Calculated properties

1. BaCu2S2 (space group Pnma): DFT-HSE06 calculated band gap 2.1 eV [lab value: band gap 2.3 eV (α)]
2. GeSiON2 (space group Cm): DFT-r2SCAN formation energy -1.2 eV per atom
3. Li2CdBr4 (space group I-42m): r2SCAN, of the electrons alone, at long wavelengths birefringence 0.006, refractive index 1.747
4. NaBaSeF (space group P4/nmm): r2SCAN+rVV10 formation energy -2.7 eV per atom
5. Ti2O3S (space group C2): DFT-PBEsol electronic permittivity 8.41, lowest optical vibration at Γ 22 cm⁻¹, highest vibration at Γ, with the longitudinal shift 1009 cm⁻¹, largest principal Born charge of Ti 8.97 e, largest principal refractive index 3.25
6. Ca2Tl6N (space group P-3m1): r2SCAN+rVV10, from the Fermi surface mean plasma frequency 4.21 eV
7. Hf2C (space group R-3m): phonons alone in PBEsol, at 300 K mean free path of electrons at 300 K 6.5 nm
8. LiHg2In (space group P4/mmm): r2SCAN+rVV10 density 10.38 g/cm³, energy above competing phases 18 meV/atom, cohesive energy 1.64 eV/atom, states at Fermi level 0.32 per eV per atom
9. RbTaOCl4 (space group C2): r2SCAN+rVV10 (remark: without LO-TO splitting) highest zone-center phonon frequency 601 cm⁻¹
10. K3Cu3As2 (space group R-3m): r2SCAN+rVV10 density 3.99 g/cm³, cohesive energy 3.04 eV/atom
11. Mg2In (space group P-62m): DFT-r2SCAN resistivity at 300 K 13 μΩ cm
12. SrCdBi2 (space group I4/mmm): DFT-PBEsol rise of pressure for each kelvin at fixed volume and 300 K by PBEsol 1.92 MPa/K, adiabatic warming under pressure at 300 K by PBEsol 12.6 K/GPa
13. Sc3MnC4 (space group Immm): DFT-r2SCAN formation energy -0.6 eV per atom
14. CaPtP (space group P-6m2): DFT-r2SCAN share of sunlight that a flat surface absorbs 46 %, plasmonic quality −ε1/ε2 at 800 nm 0.54, reflectance at 800 nm 56 %, transmittance of daylight through a film 10 nm thick 58 %, contrast of the reflectance between polarisations at 800 nm 54 points, ratio of the second-greatest to the greatest of the three principal plasma energies 1
15. CaPdIn2 (space group Cmcm): DFT-r2SCAN share of sunlight that a flat surface absorbs 39 %, plasmonic quality −ε1/ε2 at 350 nm 0.55, reflectance at 350 nm 56 %, transmittance of daylight through a film 10 nm thick 28 %, contrast of the reflectance between polarisations at 350 nm 11 points, ratio of the second-greatest to the greatest of the three principal plasma energies 0.87
16. Cu3AsS4 (space group Pmn21): DFT-HSE06 calculated band gap 0.9 eV [lab value: band gap 1.24 eV]
17. ThRu2B2C (space group I4/mmm): DFT-r2SCAN formation energy -0.4 eV per atom
18. InSbBr6 (space group C2): vdW-DF-cx net magnetic moment 0.0 μB per atom
19. Tl2SrO2 (space group R-3m): DFT-r2SCAN electronic permittivity by r2SCAN 6.39
20. vacancy-ordered double perovskite cesium titanium bromide: an independent-particle absorption spectrum (r2SCAN, shifted to HSE06's gap) electronic permittivity by independent particles 3.84, Abbe number 6.9, spread of the onset of absorption between polarisations 0.00 eV, calculated height of the onset of absorption above the band gap 0.17 eV
21. Ba2Cd (space group I4/mmm): DFT-PBEsol ratio of the highest to the lowest resistivity by direction 1.50, phonon-limited resistivity at 300 K along the best direction 36.38 μΩ cm, resistivity at 300 K of a square wire 8 nm wide 50.7 μΩ cm
22. Ti3Mo2Si3B (space group P63/mcm): DFT-r2SCAN formation energy -0.7 eV per atom
23. CuScSeS (space group C2/m): DFT-HSE06 calculated least direct gap 1.77 eV
24. Fe7GaN8 (space group F-43m): r2SCANh band gap by r2SCANh 1.60 eV